ordered ZrTe0.75Se0.25 (No. 5)
functional: LAK
remark: doubtful: it includes the strain energy of another functional's geometry
energy of formation: -0.94 eV per atom

TiNb5 (P-6m2)
functional: HISS
volume: 18.2 Å³ per atom

ordered In0.25Ga0.75N (No. 215), -1% uniaxial strain along [110]
functional: CAM-B3LYP
computed band gap: 5.04 eV
experiment: In0.25Ga0.75N (alloy, P63mc): band gap = 2.55 eV (film, 105 nm, 295 K, optical transmission)

Ca2NiPtGa (No. 44)
functional: MACE-MPA-0 (machine-learned potential)
shear modulus (Hill average): 32.92 GPa
Young's modulus (Hill average): 83.80 GPa
Poisson's ratio (Hill average): 0.273
longitudinal speed of sound in a polycrystal: 4.031 km/s
transverse speed of sound in a polycrystal: 2.252 km/s
elastic Debye temperature: 272.1 K